DFT results

GFN1-xTB (tight binding) predicts that C in No. 166 (uniaxially strained by +0.5% along [0001]) has a V/N of 9 Å³ per atom. Experimentally, unstrained C (Fd-3m) has a volume of 5.67 Å³/atom (323 K, diffraction).